First-principles data

r2SCAN meta-GGA predicts that tetragonal Ge<sub>2</sub>Mn (I4/mcm) has an elongation of the equilibrium shape of 1, a flatness of the equilibrium shape of 1.03, a mean surface energy of the equilibrium shape of 0.89 J/m² and a formation energy of a 5 nm particle of 0.180 eV per atom. r2SCAN meta-GGA gives interstitial S in Ba4(CN2)N2 (Pnma) a change of the cell's net moment with one S atom added of 0.00 μB. r2SCAN meta-GGA gives orthorhombic CeRuTm (Pnma) a volume of 24.3 Å³/atom. HSE06 hybrid DFT predicts that cubic double perovskite barium magnesium tungstate has a bulk modulus in HSE06 of 133 GPa, a shear modulus in HSE06 of 80 GPa and a Young's modulus in HSE06 of 199 GPa. Experimentally, Ba2MgWO6 (Fm-3m) has a bulk modulus of 137 GPa (powder, high-pressure equation of state). an optimally tuned hybrid (PBE-based) predicts that triclinic ReSeTe (P-1) has a tuned share of exact exchange at short range of 19.7 % and a spread of the Wannier function that it's tuned on of 3.75 Å². r2SCAN meta-GGA predicts that the (001) surface plane of tetragonal Nb<sub>2</sub>TaW<sub>2</sub> (I4/mmm) has an adsorption energy of whole H2 in r2SCAN of -0.19 eV. r²SCAN+rVV10 predicts that the (110) surface plane of orthorhombic CaIn<sub>2</sub>Se<sub>4</sub> (Fddd) has a surface energy of 0.40 J/m2. r2SCAN meta-GGA gives tetragonal ordered RhIn<sub>0.2</sub>Al<sub>0.8</sub> (P4/mmm) a mean energy of a set of vacancies of 1.07 eV. RPBE predicts that orthorhombic NbRhTa<sub>4</sub> (Cmmm) has an adsorption energy of CO by RPBE of -2.225 eV. RPBE gives the (100) surface plane of cubic MgOSc<sub>3</sub> (Pm-3m) an adsorption energy of N by RPBE of -3.42 eV. r²SCAN+rVV10 predicts that trigonal Bi<sub>2</sub>S<sub>5</sub>Sr<sub>2</sub> (P-3m1) has a binding energy of a hydrogen-like donor of 18.8 meV, an orbital radius of a hydrogen-like donor of 14.5 Å and a static permittivity that screens a point charge of 27.1. r2SCAN meta-GGA predicts that orthorhombic CaNi<sub>4</sub>Si (Cmmm) has an energy of formation of -0.40 eV/atom. r²SCAN+U gives Ca8La8Mn7Fe8RhO48 (P1) a shear modulus of 83 GPa and a Young's modulus of 218 GPa. r2SCAN meta-GGA predicts that orthorhombic Ga<sub>2</sub>Ta (Cmmm) has an energy of formation of -0.17 eV/atom. r2SCAN meta-GGA predicts that the (112) surface of orthorhombic CaTiO3 (Pnma) has a surface energy of 1.17 J/m2. r2SCAN meta-GGA gives the (211) surface plane of cubic Ge<sub>3</sub>Y<sub>4</sub> (I-43d) a surface energy of 1.31 J/m2. r2SCAN meta-GGA gives orthorhombic B<sub>3</sub>Mn<sub>2</sub> (Cmcm) a bulk modulus of 171 GPa. r2SCAN meta-GGA gives a neutral copper vacancy (V<sub>Cu</sub>) in monoclinic Cu<sub>2</sub>HgSe<sub>3</sub>SnTe (Cm) a change of the net moment by a vacancy of 0.00 μB. a fit to the RPA's screening (on r²SCAN's bands) predicts that orthorhombic Al<sub>8</sub>In<sub>8</sub>O<sub>32</sub>SnZn<sub>7</sub> (Fmm2) has an inverse range of the screening of 1.37 Å⁻¹. r2SCAN meta-GGA predicts that monoclinic Co<sub>4</sub>FeGa (C2/m) (remark: 74% if the elements aren't told apart) has a share of the equilibrium shape on its main form of face of 29 %. r2SCAN meta-GGA gives Hf12Zn12N4Cl (R3m) (no spin) a volume of 15.3 Å³/atom. r2SCAN meta-GGA predicts that the (10-14) surface plane of rhombohedral In<sub>2</sub>O<sub>6</sub>SnZn (R3) has a surface energy of 1.28 J/m2. r2SCAN meta-GGA gives Ba4Y2Cu7O15 (Cmmm) a theoretical band gap of 0.00 eV. r2SCAN meta-GGA predicts that Co2FeAl (Fm-3m) has a shear modulus of 121 GPa and a Young's modulus of 303 GPa. r²SCAN+rVV10 gives tetragonal As<sub>32</sub>Cd<sub>7</sub>Ge<sub>8</sub>HfIn<sub>16</sub> (I-42m) a bulk modulus of 61 GPa. r2SCAN meta-GGA gives monoclinic As<sub>2</sub>Ba<sub>2</sub>Ge (P2<sub>1</sub>/c) a shear modulus of 23 GPa and a Young's modulus of 57 GPa. DD-RSH-CAM with spin-orbit coupling gives orthorhombic HfO<sub>5</sub>Y<sub>2</sub> (Cmcm) a theoretical excess of the least direct gap over the band gap by DD-RSH-CAM of 0.12 eV. r2SCAN meta-GGA gives DyPt2Si2 (#129) a bulk modulus of 170 GPa. a fit to the RPA's screening (on r²SCAN's bands) predicts that orthorhombic CaGa<sub>2</sub>S<sub>4</sub> (calcium thiogallate) (Cccm) has an inverse range of the screening of 1.26 Å⁻¹. r2SCAN meta-GGA predicts that the (100) surface plane of monoclinic I<sub>4</sub>NaY (P2/m) has a surface energy of 0.02 J/m2. r2SCAN meta-GGA predicts that Cu2CdSnSe2S2 (C2) has a theoretical band gap of 0.12 eV. r²SCAN+D4 predicts that trigonal WSeS (tungsten sulfoselenide) (P-3m1) has an exfoliation energy of 20.7 meV/Å² and an exfoliation energy without the dispersion term of 3.9 meV/Å².